Computed values

PBEsol on HSE06 bands + SOC run on cubic boron nitride, +1.2% uniaxial strain parallel to [111] finished: μn (directional avg., T = 300 K) = 1121 cm2/V·s, μn (∥ stress, 300 K) = 1043 cm2/V·s, mean transverse electron mobility (⊥ to the loading axis, 300 K) = 1160 cm2/V·s, isotropically averaged hole mobility (T = 300 K) = 351.7 cm2/V·s, hole mobility parallel to the applied stress at 300 K = 221.5 cm2/V·s, average μh normal to the stress axis at 300 K = 416.7 cm2/V·s; vs lab value: BN (cubic, F-43m): hole mobility = 500 cm²/(V s) (300 K, p-type, acceptor concentration 5e18 cm-3); unstrained BN (F-43m): electron mobility = 825 cm²/(V s) (295 K, Hall mobility, Hall effect)
PBEsol on HSE06 bands + SOC run on lithium zinc arsenide (LiZnAs) (P6₃mc, hexagonal) finished: μn (directional avg., T = 300 K) = 1199 cm2/V·s, μe in the basal plane at 300 K = 999.6 cm2/V·s, electron mobility parallel to c at 300 K = 1597 cm2/V·s, isotropically averaged hole mobility (T = 300 K) = 355.9 cm2/V·s, in-plane (ab) hole mobility at 300 K = 170.2 cm2/V·s, hole mobility parallel to c at T = 300 K = 727.1 cm2/V·s; vs lab value: LiZnAs (F-43m): electron mobility = 4.8 cm²/(V s), hole mobility = 30 cm²/(V s) (1e+17 carriers per cm³, 295 K, Hall mobility, Hall effect)
PBEsol on HSE06 bands + SOC run on RhRbO₂ (R3̄m, rhombohedral) finished: μn (directional avg., T = 300 K) = 14.78 cm2/V·s, μe in the basal plane at 300 K = 17.04 cm2/V·s, electron mobility parallel to c at 300 K = 10.26 cm2/V·s
PBEsol on HSE06 bands + SOC run on Al₂GaN₃ (I4/mmm, tetragonal), +1.6% (001) biaxial strain finished: μn (directional avg., T = 300 K) = 508.2 cm2/V·s, average electron mobility μe parallel to the strain plane at 300 K = 596.0 cm2/V·s, out-of-plane electron mobility at 300 K under in-plane strain = 332.6 cm2/V·s, isotropically averaged hole mobility (T = 300 K) = 129.6 cm2/V·s, μh (strain-plane average, 300 K) = 116.9 cm2/V·s, p-type carrier mobility at 300 K, perpendicular to the plane of applied strain = 155.1 cm2/V·s
PBEsol on HSE06 bands + SOC run on KLi2Sb (R-3m) finished: μn (directional avg., T = 300 K) = 142.2 cm2/V·s, μe in the basal plane at 300 K = 121.5 cm2/V·s, electron mobility parallel to c at 300 K = 183.8 cm2/V·s, isotropically averaged hole mobility (T = 300 K) = 57.49 cm2/V·s, in-plane (ab) hole mobility at 300 K = 81.61 cm2/V·s, hole mobility parallel to c at T = 300 K = 9.251 cm2/V·s
PBEsol on HSE06 bands + SOC run on BeSe (P-3m1) finished: μn (directional avg., T = 300 K) = 143.7 cm2/V·s, μe in the basal plane at 300 K = 197.1 cm2/V·s, isotropically averaged hole mobility (T = 300 K) = 192.2 cm2/V·s, in-plane (ab) hole mobility at 300 K = 263.7 cm2/V·s, hole mobility parallel to c at T = 300 K = 49.34 cm2/V·s
PBEsol on HSE06 bands + SOC run on wurtzite cadmium(II) telluride, -0.75% (112̄0) biaxial strain finished: μn (directional avg., T = 300 K) = 1202 cm2/V·s, average electron mobility μe parallel to the strain plane at 300 K = 1207 cm2/V·s, out-of-plane electron mobility at 300 K under in-plane strain = 1192 cm2/V·s, isotropically averaged hole mobility (T = 300 K) = 81.37 cm2/V·s, μh (strain-plane average, 300 K) = 87.17 cm2/V·s, p-type carrier mobility at 300 K, perpendicular to the plane of applied strain = 69.76 cm2/V·s; vs lab value: unstrained CdTe (F-43m): electron mobility = 1000 cm²/(V s) (298 K), hole mobility = 100 cm²/(V s) (295 K)
PBEsol on HSE06 bands + SOC run on distrontium germanide (Sr₂Ge) (Fm3̄m, cubic), -0.5% uniaxial strain parallel to [111] finished: μn (directional avg., T = 300 K) = 56.78 cm2/V·s, μn (∥ stress, 300 K) = 56.69 cm2/V·s, mean transverse electron mobility (⊥ to the loading axis, 300 K) = 56.82 cm2/V·s, isotropically averaged hole mobility (T = 300 K) = 12.01 cm2/V·s, hole mobility parallel to the applied stress at 300 K = 14.62 cm2/V·s, average μh normal to the stress axis at 300 K = 10.71 cm2/V·s
PBEsol on HSE06 bands + SOC run on GaBP₂ (R3m, rhombohedral), -1.5% uniaxial strain parallel to [11̄00] finished: μn (directional avg., T = 300 K) = 758.2 cm2/V·s, μn (∥ stress, 300 K) = 548.2 cm2/V·s, mean transverse electron mobility (⊥ to the loading axis, 300 K) = 863.2 cm2/V·s, isotropically averaged hole mobility (T = 300 K) = 816.4 cm2/V·s, hole mobility parallel to the applied stress at 300 K = 1496 cm2/V·s
PBEsol on HSE06 bands + SOC run on MgZnO2 (P3m1) finished: μn (directional avg., T = 300 K) = 200.7 cm2/V·s, μe in the basal plane at 300 K = 225.1 cm2/V·s, electron mobility parallel to c at 300 K = 151.9 cm2/V·s, μn (∥ stress, 300 K) = 151.9 cm2/V·s, mean transverse electron mobility (⊥ to the loading axis, 300 K) = 225.1 cm2/V·s
PBEsol on HSE06 bands + SOC run on AlB₂P₂As (I4̄m2, tetragonal) finished: μn (directional avg., T = 300 K) = 541.7 cm2/V·s, μe in the basal plane at 300 K = 476.5 cm2/V·s, electron mobility parallel to c at 300 K = 672.2 cm2/V·s, average electron mobility μe parallel to the strain plane at 300 K = 476.5 cm2/V·s, out-of-plane electron mobility at 300 K under in-plane strain = 672.2 cm2/V·s
PBEsol on HSE06 bands + SOC run on Al₂InN₃ (P3̄m1, trigonal), -0.8% uniaxial strain parallel to [112̄0] finished: μn (directional avg., T = 300 K) = 459.5 cm2/V·s, μn (∥ stress, 300 K) = 429.0 cm2/V·s, mean transverse electron mobility (⊥ to the loading axis, 300 K) = 474.7 cm2/V·s, isotropically averaged hole mobility (T = 300 K) = 44.49 cm2/V·s, hole mobility parallel to the applied stress at 300 K = 36.80 cm2/V·s, average μh normal to the stress axis at 300 K = 48.34 cm2/V·s